Computed values

Within DFT-LDA, Au is found to have a B0 of 192 GPa. In the lab, Au (Fm-3m) shows a bulk modulus of 167 GPa (fcc, 298 K).
Within revPBE, orthorhombic MnCoB2 (Pmn21) (remark: doubtful: it includes the strain energy of another functional's geometry) is found to have an E_form of -0.37 eV per atom.
Within PW91, tetragonal Mn6FeNi7 (P4/mmm) (biaxially strained by -3% in the (001) plane) is found to have an average DOS within approximately ±0.4 eV of the Fermi level of 0.741 states/eV per atom, a spin polarisation of the electronic states near the Fermi level of -50.79 % and a largest atomic spin magnetic moment of 3.650 μ_B.
monoclinic TiSi3O8 (C2/m) was studied in DFT-LDA, where its electron effective mass m* equals 2.32 m_0.
tetragonal SrPtGe3 (I4mm) was studied in DFT (PBEsol), where its average DOS within approximately ±0.2 eV of the Fermi level equals 0.323 states/eV per atom.
monoclinic Ga3AlAs4 (Cm) (biaxially strained by +0.5% in the (001) plane) was studied in GFN1-xTB (tight binding), where its E(ε) − E(0) equals 0.352 meV per atom and its direction-averaged in-plane stress σip (positive for tension) equals 0.449 GPa.
Within rev-vdW-DF2, hexagonal WReS4 (P-6m2) is found to have a lattice parameter a of 3.181 Å, a lattice constant c of 12.21 Å, a density of 7.736 g/cm³ and a mean nearest-neighbour distance of 2.411 Å.
Within DFT (PBEsol), tetragonal Pb2SnTiO6 (P4/mmm) is found to have a computed minimum direct energy gap of 1.803 eV.
orthorhombic GeS (-1% uniaxial deformation along [001]) was studied in GLLB-SC, where its electron effective mass m* equals 0.28 m_0.
hexagonal BiNbSe4 (P-6m2) (biaxially strained by -2.4% in the (0001) plane) was studied in DFT-LDA, where its average DOS within approximately ±0.2 eV of the Fermi level equals 0.843 states/eV per atom.
HfPtTe4 (P2/m) was studied in PET-OMat-S (machine-learned potential) (remark: doubtful: it includes the strain energy of another functional's geometry), where its E_form equals -0.48 eV per atom.
monoclinic In3Se2S (Cm) (biaxially strained by -1.5% in the (001) plane) was studied in PBE+D3(BJ), where its distance from indium to the furthest atom in its first coordination sphere equals 2.791 Å and its lattice strain Δd/d0 of the (001) planes equals 1.132 %.
Within PBE+U, Rb3Ni2ZnF9 (P4/mmm) is found to have a largest atomic spin magnetic moment of 1.850 μ_B.
hexagonal LaCl3 (P63/m) was studied in GW (G0W0 from PBE), where its computed minimum direct energy gap equals 7.272 eV. Experiment gives it a band gap of 7.0 eV.
Within rVV10, Ge2Al2S5 (P-3m1) is found to have a density of 3.365 g/cm³, a mean nearest-neighbour distance of 2.545 Å, a lattice parameter a of 3.664 Å, a lattice constant c of 15.26 Å and an average S-site bond length (first coordination sphere) of 2.613 Å.
tetragonal TiNiSi2 (P4/mmm) (biaxially strained by -0.75% in the (010) plane) was studied in DFT (PBEsol), where its computed Eg equals 0.00 eV.